{"compound": "cubic Cu₄MgCd₃Bi₄", "space_group": "P4̄3m", "method": "HSE06", "theoretical band gap [eV]": 0.00}
{"compound": "tetragonal barium titanium oxide", "space_group": "P4mm", "system": "+2.4% axial strain in the [110] direction", "method": "PBEsol", "remark": "without LO-TO splitting", "highest zone-center phonon frequency [cm⁻¹]": 500, "expt.": "unstrained BaTiO3 (P4mm): highest zone-centre phonon 515 cm⁻¹ (single crystal, Raman)"}
{"compound": "rhombohedral TiW₆Al", "space_group": "R3̄m", "method": "HSE06", "lowest optical phonon at the zone centre (negative if imaginary) [cm⁻¹]": 101.9}
{"compound": "tetragonal Sc₂AuIn", "space_group": "P4/mmm", "method": "HISS+SOC", "theoretical band gap [eV]": 0.00}
{"compound": "orthorhombic YbNiIn₂", "space_group": "Cmcm", "method": "HSE12s", "theoretical band gap [eV]": 0.00}
{"compound": "HfZrSn2S8", "space_group": "P2/m", "system": "+4.5% shear strain between [100] and [010]", "method": "r2SCAN+D3(BJ)", "energy relative to the unstrained cell [meV/atom]": 6.178, "shear stress [GPa]": 1.916}
{"compound": "monoclinic La₄Co₂ZnCd₂", "space_group": "Pm", "system": "biaxially strained by -3% in the (001) plane", "method": "r2SCAN", "longest distance from Cd to its first shell of neighbours [Å]": 3.431, "strain normal to the (001) plane [%]": 3.711}
{"compound": "rhombohedral BaCu₂Al", "space_group": "R3̄m", "method": "HSE06", "formation energy [eV per atom]": -0.22}
{"compound": "SrBiFeSnO6", "space_group": "R3", "method": "r2SCAN", "remark": "not the ground state", "bulk modulus [GPa]": 142}
{"compound": "orthorhombic Na₂SiSe₃", "space_group": "Cmc2₁", "system": "+1% biaxial strain parallel to (001), zero out-of-plane strain", "method": "r2SCAN", "hole mass (harmonic mean over directions) [m_e]": 1.065, "energy relative to the unstrained cell [meV/atom]": 1.129, "mean in-plane stress, positive in tension [GPa]": 0.668}
{"compound": "rhombohedral BaGdS₂", "space_group": "R3̄m", "method": "PET-OMat-S (machine-learned potential)", "formation energy [eV per atom]": -2.04}
{"compound": "orthorhombic germanium monosulfide", "space_group": "Pnma", "system": "+1.8% shear, axes [100] and [010]", "method": "optB88-vdW", "remark": "doubtful: the differences between the cells may be largely numerical noise or rounding", "mean electron effective mass [electron masses]": 0.29}
{"compound": "cubic MgHfPd₂", "space_group": "Fm3̄m", "method": "LDA", "bulk modulus [GPa]": 154}
{"compound": "trigonal LaGaN₂", "space_group": "P3₁21", "system": "-2.4% axial strain in the [0001] direction", "method": "MACE-MPA-0 (machine-learned potential)", "energy relative to the unstrained cell [meV/atom]": 3.725, "uniaxial stress, positive in tension [GPa]": -3.232}
{"compound": "Pd3FePt4", "space_group": "P4/mmm", "method": "HISS", "remark": "doubtful", "volume [Å³ per atom]": 14.9}
{"compound": "In3AlP2As2", "space_group": "Cmm2", "method": "r2SCAN0", "theoretical smallest direct gap [eV]": 2.364}
{"compound": "triclinic SbS₃", "space_group": "P1̄", "method": "HSE12s", "theoretical band gap [eV]": 1.36}
{"compound": "tetragonal CaPbTe₂", "space_group": "P4/mmm", "method": "MACE-MPA-0 (machine-learned potential)", "bulk modulus [GPa]": 37}
{"compound": "monoclinic MnTiVS₄", "space_group": "Cm", "method": "LDA", "density of states within about 0.2 eV of the Fermi level [states/eV per atom]": 0.591, "spin polarisation near the Fermi level [%]": -6.99, "largest spin moment on one atom [μB]": 1.304}
{"compound": "tetragonal Au₃Ni₄Si", "space_group": "P4/mmm", "system": "pressurized to 9 GPa", "method": "PBEsol+SOC", "remark": "doubtful: the average over energy may be far from the value at the Fermi level itself, and can even change the other way", "density of states within about 0.2 eV of the Fermi level [states/eV per atom]": 0.820}
{"compound": "rhombohedral Ag₇Zr₆F₃₁", "space_group": "R3̄", "system": "-0.5% axial strain in the [112̄0] direction", "method": "DD-r2SCANH", "theoretical smallest direct gap [eV]": 6.777}
{"compound": "trigonal Nb₄CoPtAl₆", "space_group": "P3̄m1", "system": "biaxially strained by -2.4% in the (0001) plane", "method": "r2SCAN", "density of states within about 0.4 eV of the Fermi level [states/eV per atom]": 0.542, "energy relative to the unstrained cell [meV/atom]": 19.28, "mean in-plane stress, positive in tension [GPa]": -8.802}
{"compound": "Hg3Zn4Te7", "space_group": "R3m", "system": "-3% biaxial strain in the (0001) plane", "method": "BEEF-vdW", "energy relative to the unstrained cell [meV/atom]": 13.47, "mean in-plane stress, positive in tension [GPa]": -2.183}
{"compound": "monoclinic Hf₂TiTe₆", "space_group": "C2/m", "method": "HSE06+D3(BJ)", "remark": "doubtful: it includes the strain energy of another functional's geometry", "formation energy [eV per atom]": -0.87}
{"compound": "rhombohedral SrZnSSe", "space_group": "R3m", "method": "SCAN+rVV10", "hole mass (harmonic mean over directions) [m_e]": 0.493}
{"compound": "monoclinic Ba₂PtCu", "space_group": "P2₁/m", "method": "SCAN", "remark": "doubtful: it includes the strain energy of another functional's geometry", "formation energy [eV per atom]": -0.52}
{"compound": "rhombohedral Sc₄AgMg₂In", "space_group": "R3̄m", "method": "PBEsol", "volume [Å³ per atom]": 21.2}
{"compound": "orthorhombic Al₃Sb₂As", "space_group": "Cmcm", "method": "PBEsol", "theoretical band gap [eV]": 0.00}
{"compound": "rhombohedral Zr₄C₂PO", "space_group": "R3̄m", "method": "PBEsol", "volume [Å³ per atom]": 13.8}
{"compound": "rhombohedral Tl₃AsS₃", "space_group": "R3m", "method": "LDA", "volume [Å³ per atom]": 24.2, "expt.": "volume 26.41 Å³/atom (diffraction)"}
{"compound": "rhombohedral MgHgMn₂Te₄", "space_group": "R3m", "method": "MACE-MPA-0+D3(BJ) (machine-learned potential)", "remark": "not the ground state; without LO-TO splitting", "highest zone-center phonon frequency [cm⁻¹]": 256}
{"compound": "orthorhombic UO₂Br", "space_group": "Cmcm", "system": "+2.4% axial strain in the [100] direction", "method": "optB86b-vdW+U", "volume [Å³ per atom]": 21.7, "expt.": "unstrained UO2Br (Cmcm): volume 20.63 Å³/atom (diffraction)"}